[WC] Sr6CTeCl6 in P4/mmm: G_H = 18.92 GPa, Hill-averaged Young's modulus = 48.11 GPa, stiffness matrix element C11 = 86.50 GPa, stiffness matrix element C12 = 8.72 GPa, stiffness matrix element C13 = 10.21 GPa, stiffness matrix element C33 = 84.53 GPa
[SevenNet-l3i5 (machine-learned potential)] ScLiAlSn in Pmmm, on the lattice of ScAgAlSn: G_H = 29.68 GPa, Hill-averaged Young's modulus = 75.22 GPa, ν_VRH = 0.267, longitudinal sound velocity v_l (polycrystalline) = 4.768 km/s, polycrystalline shear wave velocity = 2.688 km/s, elastic Debye temperature θ_D = 328.2 K
[MACE-MPA-0 (machine-learned potential)] LuNi₂ Laves phase: G_H = 49.55 GPa, Hill-averaged Young's modulus = 130.2 GPa, stiffness matrix element C11 = 168.4 GPa, stiffness matrix element C12 = 90.16 GPa, stiffness matrix element C44 = 58.02 GPa, ν_VRH = 0.313
[r²SCAN] MgIrF₆ in R3̄, no. 148: G_H = 28.53 GPa, Hill-averaged Young's modulus = 66.07 GPa, stiffness matrix element C11 = 59.46 GPa, stiffness matrix element C12 = -2.67 GPa, stiffness matrix element C13 = 30.49 GPa, stiffness matrix element C33 = 88.83 GPa
[SevenNet-l3i5 (machine-learned potential)] V₂Cu₅Pd in P4̄m2, no. 115: G_H = 37.61 GPa, Hill-averaged Young's modulus = 103.8 GPa, stiffness matrix element C11 = 168.9 GPa, stiffness matrix element C12 = 116.5 GPa, stiffness matrix element C13 = 138.9 GPa, stiffness matrix element C33 = 172.1 GPa
[MACE-MPA-0 (machine-learned potential)] LaHfBiO₆ in P312, no. 149: G_H = 45.82 GPa, Hill-averaged Young's modulus = 121.8 GPa, stiffness matrix element C11 = 214.2 GPa, stiffness matrix element C12 = 114.1 GPa, stiffness matrix element C13 = 88.85 GPa, stiffness matrix element C33 = 122.7 GPa
[r²SCAN] BiNbO₄ in P2/c, no. 13: G_H = 56.01 GPa, Hill-averaged Young's modulus = 147.3 GPa, ν_VRH = 0.315, longitudinal sound velocity v_l (polycrystalline) = 5.202 km/s, polycrystalline shear wave velocity = 2.705 km/s
[r2SCAN+rVV10] AlB2-type CrB₂ in P6/mmm, no. 191 (remark: doubtful): G_H = 199.3 GPa, Hill-averaged Young's modulus = 473.4 GPa, stiffness matrix element C11 = 610.9 GPa, stiffness matrix element C12 = 137.1 GPa, stiffness matrix element C13 = 105.8 GPa, stiffness matrix element C33 = 403.8 GPa; vs measured: shear modulus 175 GPa (single crystal, 300 K, rectangular parallelepiped resonance), Young's modulus 540 GPa, C11 583.7 GPa (single crystal, 300 K, rectangular parallelepiped resonance), C12 117.3 GPa (single crystal, 300 K, rectangular parallelepiped resonance), C13 119.7 GPa (single crystal, 300 K, rectangular parallelepiped resonance), C33 343.3 GPa (single crystal, 300 K, rectangular parallelepiped resonance)
[MACE-MPA-0 (machine-learned potential)] Sn₃Pb₂Si₃ in P3m1, no. 156: G_H = 17.37 GPa, Hill-averaged Young's modulus = 46.48 GPa, stiffness matrix element C11 = 72.59 GPa, stiffness matrix element C12 = 38.72 GPa, stiffness matrix element C13 = 32.50 GPa, stiffness matrix element C33 = 78.42 GPa
[GFN1-xTB (tight binding)] GaAl₃P₃Bi in R3m, no. 160: G_H = 25.07 GPa, Hill-averaged Young's modulus = 65.61 GPa, stiffness matrix element C11 = 93.98 GPa, stiffness matrix element C12 = 43.61 GPa, stiffness matrix element C13 = 34.16 GPa, stiffness matrix element C33 = 102.4 GPa
[r²SCAN] KBiSTe in R3m, no. 160: G_H = 19.34 GPa, Hill-averaged Young's modulus = 48.68 GPa, stiffness matrix element C11 = 65.01 GPa, stiffness matrix element C12 = 20.30 GPa, stiffness matrix element C13 = 20.87 GPa
[SevenNet-l3i5 (machine-learned potential)] Co7Ge3Si in P-6m2: G_H = 43.64 GPa, Hill-averaged Young's modulus = 120.5 GPa, stiffness matrix element C11 = 258.8 GPa, stiffness matrix element C12 = 198.4 GPa, stiffness matrix element C13 = 82.74 GPa, stiffness matrix element C33 = 281.3 GPa
[PET-OMat-S (machine-learned potential)] Sr₂LuInTe₄ in P2/m, no. 10, on the lattice of Sr2LaInTe4: G_H = 17.55 GPa, Hill-averaged Young's modulus = 42.85 GPa, ν_VRH = 0.220, longitudinal sound velocity v_l (polycrystalline) = 3.009 km/s, polycrystalline shear wave velocity = 1.802 km/s, elastic Debye temperature θ_D = 177.4 K
[SevenNet-l3i5 (machine-learned potential)] Mn₄GaAl in Cmmm, no. 65 (remark: doubtful: it relaxed to a cell whose proportions differ from the given one's by over 8%): G_H = 62.01 GPa, Hill-averaged Young's modulus = 158.7 GPa, ν_VRH = 0.279, longitudinal sound velocity v_l (polycrystalline) = 5.312 km/s, polycrystalline shear wave velocity = 2.939 km/s, elastic Debye temperature θ_D = 423.5 K
[MACE-MPA-0 (machine-learned potential)] Ta2W6NbCo in Amm2: G_H = 95.16 GPa, Hill-averaged Young's modulus = 256.8 GPa, ν_VRH = 0.349, longitudinal sound velocity v_l (polycrystalline) = 4.980 km/s, polycrystalline shear wave velocity = 2.397 km/s, elastic Debye temperature θ_D = 317.0 K
[MACE-MPA-0 (machine-learned potential)] KLu2NbO6 in P21/c: G_H = 54.49 GPa, Hill-averaged Young's modulus = 137.5 GPa, ν_VRH = 0.262, longitudinal sound velocity v_l (polycrystalline) = 5.007 km/s, polycrystalline shear wave velocity = 2.844 km/s, elastic Debye temperature θ_D = 388.3 K